Heusler TiCo2Al; WC; magnetization M 0.24 μB/atom; vs measured: net moment = 0.185 μB/atom
Mn3FeRu2Ni3Ga3 in Imm2, orthorhombic; r2SCAN; magnetization M 1.03 μB/atom
Sn2NiF6 in P-3, trigonal; SCAN0; magnetization M 0.22 μB/atom
Mn4Co4BiSb3 in P-43m; PBEsol+SOC; magnetization M 1.00 μB/atom
EuPtAgGe2 in I-4m2; PBEsol+SOC (remark: not the ground state); magnetization M 1.35 μB/atom
D03 Fe3Ga; r2SCAN; magnetization M 1.92 μB/atom
Ag2RhCu in P4mm, tetragonal; WC; magnetization M 0.06 μB/atom
MgMn2Au2Sn in Imm2, orthorhombic; HSE06 (remark: not the ground state; doubtful: it relaxed to a cell whose proportions differ from the given one's by over 8%); magnetization M 1.55 μB/atom
Co7Al in Fm-3m, cubic, +0.75% uniaxial strain along [001]; r2SCAN; magnetization M 1.46 μB/atom
SrMn2NAs in Cmcm, orthorhombic, on the lattice of CaMn2NAs; r2SCAN; magnetization M 0.00 μB/atom
Gd3Pd5RhIn3 in Imm2, orthorhombic; HSE06; magnetization M 1.82 μB/atom
Mn2Co4In3Ga3 in I4/mmm; PBEsol; magnetization M 0.42 μB/atom
MnNi2 in Fd-3m; r2SCAN+rVV10 (remark: not the ground state); magnetization M 1.73 μB/atom
NbNiCo4 in F-43m, cubic; PBEsol; magnetization M 0.64 μB/atom
CeCuAl3 in Fmm2, orthorhombic; HSE06; magnetization M 0.20 μB/atom
Sr2MnI6 in P-31m, trigonal; LDA; magnetization M 0.56 μB/atom